Computed values

At the hybrid DFT (HSE06) level, LaRu2FeO6 [R3] (-1.2% biaxial strain in the (0001) plane) (remark: doubtful) shows a largest single-site spin moment (m_max) of 4.110 Bohr magnetons.
At the DFT (PBEsol) level, ilmenite-type TiNiO3 (uniaxially strained by -1% along [0001]) shows a largest single-site spin moment (m_max) of 1.483 Bohr magnetons, a strain energy per atom of 0.679 meV/atom and a uniaxial tensile stress (negative in compression) of -2.048 GPa. As measured, unstrained TiNiO3 (R-3) has an ordered moment of 2.3 μB (for Ni, neutron diffraction).
At the hybrid DFT (HSE06) level, CrInCs2Cl6 [#225] (same cell size and shape as Cs2InCrBr6) shows a largest single-site spin moment (m_max) of 2.937 Bohr magnetons.
According to DFT (PBEsol), hexagonal Gd2O3 [#164] has a largest single-site spin moment (m_max) of 6.778 Bohr magnetons.
At the DFT (PBEsol) level, Li2MnCl4 [I-42m] (+2.4% biaxial strain in the (001) plane) shows a largest single-site spin moment (m_max) of 4.330 Bohr magnetons, a spin-orbit-induced magnetic anisotropy energy (positive for an easy axis) of -0.002 meV/atom, a MAE per unit volume (positive for easy-axis anisotropy) of -0.012 MJ/m³, a mL (most magnetic element) of 0.003 Bohr magnetons, a strain energy per atom of 0.568 meV/atom and an average in-plane stress (σxx + σyy)/2 (tensile > 0) of 0.201 GPa.
According to N12-SX, CsNaMnH6 [F-43m] has a largest single-site spin moment (m_max) of 2.921 Bohr magnetons.
According to DD-r²SCANH, SrMnTeO6 [P312] has a largest single-site spin moment (m_max) of 2.782 Bohr magnetons.
At the DFT (r2SCAN) level, OsSc2LiO6 [#14] (ε_biax = +1% in the (001) plane) shows a largest single-site spin moment (m_max) of 2.116 Bohr magnetons, a strain energy per atom of 1.553 meV/atom and an average in-plane stress (σxx + σyy)/2 (tensile > 0) of 2.461 GPa.
According to rev-vdW-DF2, MnGeO2 [#36] (ε_biax = +2% in the (010) plane) has a largest single-site spin moment (m_max) of 4.136 Bohr magnetons, a strain energy per atom of 3.093 meV/atom and an average in-plane stress (σxx + σyy)/2 (tensile > 0) of 1.985 GPa.
According to PBEsol+SOC, RhK2CsO2 [#139] has a largest single-site spin moment (m_max) of 1.298 Bohr magnetons and a largest orbital moment magnitude on any atom of 0.023 Bohr magnetons.
According to r²SCAN+SOC, IrRuNb2O8 [#44] has a largest single-site spin moment (m_max) of 0.715 Bohr magnetons and a largest orbital moment magnitude on any atom of 0.048 Bohr magnetons.
According to hybrid DFT (HSE06), NiCu2O2 [#15] (↑↑↓↓) has a largest single-site spin moment (m_max) of 1.646 Bohr magnetons.
At the hybrid DFT (HSE06) level, Al3CrCd2O8 [#166] (same cell size and shape as Zn2CrAl3O8) shows a largest single-site spin moment (m_max) of 2.865 Bohr magnetons.
According to PBEsol+SOC, PuGe3 [Pm-3m] (remark: not the ground state) has a largest single-site spin moment (m_max) of 4.062 Bohr magnetons and a largest orbital moment magnitude on any atom of 1.937 Bohr magnetons.
According to DFT (PBEsol), U2Cu2In [P4/mbm] (remark: not the ground state; doubtful: differences from other cells or methods may come from unequal k-meshes, smearings or other settings) has a largest single-site spin moment (m_max) of 2.117 Bohr magnetons.
At the PBEsol0 level, MnMg2IBr5 [#8] (AFM stacking of FM (110) layers) shows a largest single-site spin moment (m_max) of 4.549 Bohr magnetons.
According to HSE12s, CrLa2MgO6 [#148] (ε_biax = +1.6% in the (0001) plane) has a largest single-site spin moment (m_max) of 2.014 Bohr magnetons.
According to hybrid DFT (HSE06), CuV2O6 [P-1] (-2.4% biaxial strain in the (001) plane) has a largest single-site spin moment (m_max) of 0.768 Bohr magnetons, a strain energy per atom of 5.482 meV/atom and an average in-plane stress (σxx + σyy)/2 (tensile > 0) of -2.693 GPa. In the lab, CuV2O6 (P-1) shows an ordered moment of 0.72 μB (for Cu, assuming one of two possible magnetic structures, extrapolated to 0 K, by neutron diffraction, on a powder).
At the hybrid DFT (HSE06) level, VZrSi2O7 [#5] (AFM stacking of FM (010) layers) shows a largest single-site spin moment (m_max) of 2.663 Bohr magnetons.
According to DFT (PBEsol), NaFeH3 [P63/mmc] (spins up-up-down-down) (remark: doubtful) has a largest single-site spin moment (m_max) of 0.001 Bohr magnetons and a ΔE vs. the FM-start solution of 79.76 meV per Fe atom.
According to hybrid DFT (HSE06), FeRbSe2 [#15] has a largest single-site spin moment (m_max) of 3.537 Bohr magnetons. In the lab, FeRbSe2 (C2/c) shows an ordered moment of 2.66 μB (for Fe, by neutron diffraction).
At the PBEsol+U level, MnLaSbO6 [#149] shows a largest single-site spin moment (m_max) of 2.898 Bohr magnetons.
According to PBEsol+SOC, NpCs2Cl6 [#225] has a largest single-site spin moment (m_max) of 2.744 Bohr magnetons and a largest orbital moment magnitude on any atom of 3.874 Bohr magnetons.
According to hybrid DFT (HSE06), FeSeSN3Cl2 [#2] has a largest single-site spin moment (m_max) of 2.978 Bohr magnetons.
According to hybrid DFT (HSE06), NbMnO3 [#167] (ferromagnetic) has a largest single-site spin moment (m_max) of 4.515 Bohr magnetons.
At the PBEsol+SOC level, MnK2Br4 [#139] (same cell size and shape as Rb2MnBr4) shows a largest single-site spin moment (m_max) of 4.428 Bohr magnetons and a largest orbital moment magnitude on any atom of 0.008 Bohr magnetons.
At the BEEF-vdW level, BaSrMnZn2As2O2 [I4mm] (+0.5% biaxial strain in the (001) plane) shows a largest single-site spin moment (m_max) of 4.253 Bohr magnetons.
At the DFT (r2SCAN) level, Hg2Mn4SeTe5 [#8] shows a largest single-site spin moment (m_max) of 4.480 Bohr magnetons.
According to PBEsol+SOC, CoTiGe [#189] (remark: doubtful: the result may owe much to the strain of another method's geometry) has a largest single-site spin moment (m_max) of 0.319 Bohr magnetons.
At the DFT (r2SCAN) level, Zn2BeMnS4 [#121] (same cell size and shape as MgBeZn2S4) shows a largest single-site spin moment (m_max) of 4.371 Bohr magnetons and a median optical excitation energy of 6.935 eV.
According to DFT (PBEsol), NaMnPO5 [P-1] has a largest single-site spin moment (m_max) of 2.373 Bohr magnetons.
At the PBEsol+SOC level, W2MnMgO8 [#3] (ferromagnetic alignment) shows a largest single-site spin moment (m_max) of 4.275 Bohr magnetons and a largest orbital moment magnitude on any atom of 0.011 Bohr magnetons.